Computed values

rSCAN run on cesium lanthanum sulfide CsLaS2 [R3m] finished: cell volume per atom = 32.8 A^3/atom
r2SCAN run on Pd-Pt-Ag-Ga compound PdPtAgGa [I4/mmm], biaxially strained by -1% in the (001) plane (remark: without LO-TO splitting) finished: ω_max(Γ) = 227 1/cm
rVV10 run on Hf3S2SeTe3 [R3], -2% biaxial strain in the (0001) plane finished: cell volume per atom = 26.8 A^3/atom
HSE06 run on Hf-Ti-Nb-Pd compound HfTiNbPd [Cmm2] finished: cell volume per atom = 17.7 A^3/atom
HSE06 run on Ba-Li-Cu compound BaLiCu2 [R3m] finished: electronic density of states near the Fermi level (within about 0.2 eV) = 0.501 states/eV per atom, average Fermi velocity = 4.124 10⁵ m/s, Voigt–Reuss–Hill shear modulus = 11.09 GPa, Hill-averaged Young's modulus = 29.33 GPa, second-order elastic constant C11 = 59.33 GPa, second-order elastic constant C12 = 23.81 GPa
PBEsol run on SnPbSeTe [Pmm2] finished: mass density = 7.227 g cm⁻³, mean nearest-neighbour (NN) spacing = 2.990 Å, unit cell dimension a = 4.374 Å, lattice parameter b = 6.204 Å, c lattice constant = 4.508 Å, average first-shell bond length around the Pb site = 3.105 Å
HSE06 run on Hf-Fe-Ga compound HfFeGa5 [P4/mmm], ε_[100] = -3.6%, uniaxial finished: cell volume per atom = 15.5 A^3/atom
WC run on Al2Ga2GeSb2Te [C2] (remark: doubtful: it includes the strain energy of another functional's geometry) finished: mixing enthalpy with respect to I-42m Ga4GeSb2Te and I-42m Al4GeSb2Te = 2.554 meV atom⁻¹
PBEsol run on gallium aluminum antimonide GaAlSb2 [I-42d] finished: heat of formation = -0.11 eV per atom
HSE06 run on Cd2Zn3S3Se2 [Imm2] finished: theoretical electronic band gap = 2.18 eV
PET-MAD-S 1.6 (machine-learned potential) run on LiHg2TlSe2S2 [C2] finished: compression modulus = 40 GPa
HSE06 run on Tl2GeClBr3 [Immm] finished: mass density = 5.262 g cm⁻³, mean nearest-neighbour (NN) spacing = 2.852 Å, unit cell dimension a = 5.201 Å, lattice parameter b = 5.456 Å, c lattice constant = 16.83 Å, average distance from the Tl site to its 9 nearest neighbors = 3.635 Å
SevenNet-0 (machine-learned potential) run on L21 TaCo2Al, under biaxial strain of -2.25% in the (001) plane, other dimensions fixed (remark: without LO-TO splitting) finished: ω_max(Γ) = 234 1/cm
revM06 run on CuCN [P6mm], on the lattice of AuCN finished: theoretical electronic band gap = 4.55 eV
HSE06 run on Ti-Ag compound TiAg [Pm-3m] finished: cell volume per atom = 17.7 A^3/atom; vs measured: TiAg (P4/mmm): volume = 17.17 Å³/atom (diffraction)
r2SCAN run on Cd2Ge2AsP2Sb [C2], in the Cd2Sn2AsP2Sb lattice finished: mean nearest-neighbour (NN) spacing = 2.560 Å, average distance from the Ge site to its 4 nearest neighbors = 2.541 Å